First-principles data

Formula	Space group	expt.	Theory	Result
Hg2 I5 Na1	P1, No. 1	-	r2SCAN+rVV10	calculated smallest direct gap 1.93 eV; bandgap calculated with spin–orbit coupling (SOC) 1.65 eV
MnWO4	C2/c	MnWO4 (wolframite, monoclinic P2/c): ordered moment = 4.5 μB (for Mn, 9 K, neutron diffraction)	HSE	maximum absolute site-projected moment within Mn spheres 4.21 μ_B
MnSnCl4	Pmn21	-	r2SCAN+U+rVV10	average volume per atom 26.2 A^3/atom
Ag1 La1 Pd1	P$\bar{6}$2m, No. 189	-	r²SCAN	interband ε$_2$ at 0.5 eV 47; interband ε$_2$ at 0.75 eV 46; interband ε$_2$ at 1 eV 36; interband ε$_2$ at 1.25 eV 28; interband ε$_2$ at 1.5 eV 25; interband ε$_2$ at 2 eV 11
I6 In1 O18 Rb3	P$\bar{1}$, No. 2	-	r²SCAN	energy separation between the two highest valence bands 0.03 eV
O5 P1 Ru1	C2/c, No. 15	-	r²SCAN	C11 314 GPa; C12 50.1 GPa; C13 124 GPa; C22 65.9 GPa; C23 24.1 GPa; C33 285 GPa
H1 Pd3 Tl1	Pm$\bar{3}$m, No. 221	-	r²SCAN	Re ε$_r$ at 633 nm wavelength -19; imaginary part of the dielectric function at 633 nm 40
Cu1 Pt2 Y2	Immm, No. 71	-	r²SCAN	average partial charge on yttrium by Bader partitioning 1.72 e; average partial charge on platinum by Bader partitioning -1.61 e; average partial charge on copper by Bader partitioning -0.22 e
Au3 Fr1 P2 Rb2	R$\bar{3}$m, No. 166	-	r2SCAN+rVV10	average partial charge on francium by Bader partitioning 0.76 e; average partial charge on rubidium by Bader partitioning 0.77 e; average partial charge on gold by Bader partitioning -0.37 e; average partial charge on phosphorus by Bader partitioning -0.60 e
Li2Cu5Si4O14	P-1	-	r²SCAN	electron band mass 25.00 mₑ
Ag2 Au9 Ca3	Immm, No. 71	-	r²SCAN	shortest Au–Au bond length 2.66 Å; NN Ag–Au separation 2.85 Å; NN Ca–Au separation 3.14 Å
As2 Bi3 Sc6 Te1	C2/m, No. 12	-	r²SCAN	interband ε$_2$ at 0.5 eV 4.7; interband ε$_2$ at 0.75 eV 8.8; interband ε$_2$ at 1 eV 12; interband ε$_2$ at 1.25 eV 13; interband ε$_2$ at 1.5 eV 14; interband ε$_2$ at 2 eV 12
Cu1 In1 Se3 Ti1	P2$_1$/m, No. 11	-	r²SCAN	bulk modulus 37 GPa
ZrTa2Mn3	P4/mmm	-	r²SCAN	ΔH$_f$ -0.03 eV atom⁻¹
Fe1 Mn1 Zn1	I4mm, No. 107	-	r²SCAN	ħω_p 5.79 eV; root mean square (RMS) electron velocity on the Fermi surface 6.34 ×10⁵ m/s; ρ$_{0λ}$ product 11.4 ×10⁻¹⁶ Ω m²; ħω_p,min 5.67 eV; plasma frequency along the direction where it is highest 5.85 eV; resistivity scaling figure of merit ρλ for the best axis 10.3 ×10⁻¹⁶ Ω m²
Pd1 Pt2 V1	P4/mmm, No. 123	-	r²SCAN	3d-projected electron count per V site in the occupied bands 3.7; centroid of the occupied V 3d PDOS (E$_F$ = 0) -2.07 eV; 4d-projected electron count per Pd site in the occupied bands 9.2; centroid of the occupied Pd 4d PDOS (E$_F$ = 0) -3.42 eV; 5d-projected electron count per Pt site in the occupied bands 9.0; centroid of the occupied Pt 5d PDOS (E$_F$ = 0) -3.68 eV